First-principles data

Measurements on unstrained Fe3Ge (P63/mmc) find a volume of 12.21 Å³/atom (diffraction).
Q: What does SevenNet-0 (machine-learned potential) give for D019 Fe3Ge (space group P63/mmc) (-3.6% biaxial strain in the (0001) plane)?
A: The mean atomic volume is 11.4 A^3/atom.

Task: estimate the PBEsol result for intermetallic Co₂NiCuAl₄ (space group Pmm2).
Answer: mean atomic volume 11.7 A^3/atom

Q: What does PBEsol give for MnCo3Al2 (space group Cmmm) (at 8 GPa)?
A: The mean atomic volume is 10.8 A^3/atom.

Task: estimate the SevenNet-l3i5 (machine-learned potential) result for intermetallic Co₂Ni₃Pd₃ (space group P2/m) (uniaxial strain ε = -1% along [010]).
Answer: mean atomic volume 12.7 A^3/atom

Q: What does PBEsol give for the indium nickel arsenide In₂Ni₃As (space group R-3m)?
A: The mean atomic volume is 14.5 A^3/atom.

Q: What does vdW-DF3-opt2 give for Sr2RhCoSi2 (space group P-4m2)?
A: The mean atomic volume is 22.9 A^3/atom.

In the lab, FeNi3 (Pm-3m) shows a volume of 11.14 Å³/atom (diffraction).
Task: estimate the r2SCAN+rVV10 result for intermetallic FeNi₃ (space group I4/mmm).
Answer: mean atomic volume 10.7 A^3/atom

Measurements on C20H14N2S6 (P21/c) at ambient pressure find a volume of 12.11 Å³/atom (271 K, diffraction).
Task: estimate the rVV10 result for C₂₀H₁₄N₂S₆ (space group P2₁/c) (P = 3 GPa) (remark: doubtful: the cell isn't fully relaxed).
Answer: mean atomic volume 10.2 A^3/atom

Q: What does HSE06+D3 give for Kr (space group P63/mmc) (remark: doubtful: two programs disagree under rVV10)?
A: The mean atomic volume is 57.6 A^3/atom.

Q: What does PBEsol give for intermetallic ZnAu₂Ga (space group P6₃/mmc) (P = 7.5 GPa)?
A: The mean atomic volume is 16.4 A^3/atom.

Q: What does r2SCAN give for TaCoSn (space group P-62m)?
A: The mean atomic volume is 16.1 A^3/atom.

Task: estimate the PBEsol result for the potassium tantalum bromide K₂TaBr₆ (space group Fm-3m) ((001) plane strained biaxially by +1.5%).
Answer: mean atomic volume 31.0 A^3/atom

Task: estimate the r2SCAN result for L1₁-ordered PtCu ((10-10) plane strained biaxially by -1.6%).
Answer: mean atomic volume 13.4 A^3/atom

Task: estimate the rigid-ion Morse (force field) result for the zinc aluminum tin oxide ZnAl₂SnO₆ (space group R3) (R3 atomic arrangement with 23% mixed pairs).
Answer: mean atomic volume 9.7 A^3/atom

Q: What does MACE-MPA-0 (machine-learned potential) give for the lanthanum iron aluminum selenide La₂FeAlSe₆ (space group Fm-3m)?
A: The mean atomic volume is 23.2 A^3/atom.

Q: What does r2SCAN give for ordered Ta₀.₂₅Nb₀.₇₅As₀.₂₅P₀.₇₅ (space group Cm) (P = 10 GPa)?
A: The mean atomic volume is 15.5 A^3/atom.

In the lab, MoTe2 (P63/mmc) shows a volume of 24.96 Å³/atom (diffraction).
Q: What does LDA give for the molybdenum telluride MoTe₂ (space group P6₃mc)?
A: The mean atomic volume is 23.3 A^3/atom.

Q: What does r2SCAN give for intermetallic CoCu₄In (space group F-43m) ((001) plane strained biaxially by +0.8%) (remark: doubtful: the cells may be in different spin or electronic states, so their differences needn't come from the stated change)?
A: The mean atomic volume is 13.3 A^3/atom.

Task: estimate the rVV10 result for ordered BiSbSe₁.₅Te₁.₅ (space group P2/m).
Answer: mean atomic volume 32.1 A^3/atom

Task: estimate the PBEsol result for Ti5P6 (space group Cmmm).
Answer: mean atomic volume 15.1 A^3/atom

Q: What does PET-OMat-S (machine-learned potential) give for intermetallic FePb₄ (space group P4/mcc)?
A: The mean atomic volume is 28.1 A^3/atom.

Task: estimate the AM05 result for MgSn2ZnTe4 (space group Pmm2).
Answer: mean atomic volume 35.2 A^3/atom

Task: estimate the MACE-MPA-0 (machine-learned potential) result for PuAl3 (space group Pm-3m) (+3% biaxial strain in the (001) plane).
Answer: mean atomic volume 20.3 A^3/atom

Experiment gives TlInTe2 (I4/mcm) a volume of 32.28 Å³/atom (diffraction).
Q: What does PBEsol give for TlSe-type TlInTe₂?
A: The mean atomic volume is 31.5 A^3/atom.